DFT results

Rb2InBiI6 [R3, rhombohedral]
functional: LDA (VWN)
calculated smallest direct gap: 1.192 eV

KInPo [P21/m, monoclinic]
functional: HSE
remark: doubtful: the k-points may have missed a band edge, or a crossing of bands
calculated smallest direct gap: 0.281 eV

BaSrO2 [P-6m2], -1% uniaxial strain along [11-20]
functional: HSE06@PBE
calculated smallest direct gap: 4.467 eV

Mg2PbZnS4 [P3m1, trigonal], on the lattice of Mg2HgZnS4
functional: PBEsol+D3(BJ)
calculated smallest direct gap: 1.723 eV

Ca2Al2Te5 [P-3m1, trigonal]
functional: HSE06+D3
calculated smallest direct gap: 1.124 eV
shear modulus (Hill average): 12.67 GPa
Young's modulus (Hill average): 32.18 GPa
elastic constant C11: 58.09 GPa
elastic constant C12: 21.46 GPa
elastic constant C13: 9.42 GPa

SrZnSSe [R3m, rhombohedral]
functional: SCAN+rVV10
calculated smallest direct gap: 2.267 eV

Y2InGaAl3N7 [Cm, monoclinic]
functional: evGW0@r2SCAN
calculated smallest direct gap: 3.026 eV

InS [Pnnm, orthorhombic]
functional: mBJ
calculated smallest direct gap: 2.428 eV
lab value: smallest direct gap 2.58 eV (orthorhombic, single crystal, 10 K, optical absorption)

Ge3Si3N8 [R3, rhombohedral], +1.5% uniaxial strain along [0001]
functional: evGW@r2SCAN
calculated smallest direct gap: 5.552 eV

C4H10 [P21/c, monoclinic], at 1 GPa
functional: GLLB-SC
calculated smallest direct gap: 11.33 eV

Sr2Sc2O5 [P4/mmm, tetragonal]
functional: DFT-LDA
calculated smallest direct gap: 1.961 eV

C2F6Hg2O6S2 [P-1, triclinic], at 6 GPa
functional: DD-RSH-CAM
calculated smallest direct gap: 6.298 eV

CdZn7S5Se3 [P3m1, trigonal]
functional: HSE
calculated smallest direct gap: 2.418 eV

BaGa2Se4 [Cccm, orthorhombic], +2.25% biaxial strain in the (010) plane
functional: DD-r2SCANH
calculated smallest direct gap: 3.493 eV

Cd4In2AsPN8 [Pm, monoclinic]
functional: rSCAN
calculated smallest direct gap: 0.457 eV

high-temperature BaSiO3
functional: DD-r2SCANH
calculated smallest direct gap: 8.267 eV

In2Si2O7 [C2/m, monoclinic], -3% biaxial strain in the (010) plane
functional: DD-RSH-CAM
calculated smallest direct gap: 6.671 eV

TaNiGa [F-43m, cubic]
functional: r²SCAN
calculated smallest direct gap: 0.496 eV

MgMo5S8 [F-43m, cubic]
functional: HSE
calculated smallest direct gap: 0.863 eV
hole mass (harmonic mean over directions): 2.405 m_e

Al7N2P5 [I-4m2, tetragonal]
functional: LAK
calculated smallest direct gap: 1.716 eV

wurtzite GeC [P63mc, hexagonal], -2.25% biaxial strain in the (0001) plane
functional: GLLB-SC
calculated smallest direct gap: 4.521 eV

Mg3Be2Se2Te3 [Imm2, orthorhombic]
functional: DD-r2SCANH
calculated smallest direct gap: 3.427 eV

Pb4Sn3Se2Te5 [R3m, rhombohedral], -0.75% biaxial strain in the (0001) plane
functional: N12
calculated smallest direct gap: 0.421 eV

CdZn5Se2Te4 [P3m1, trigonal]
functional: GW (G0W0 from r2SCAN)
calculated smallest direct gap: 1.405 eV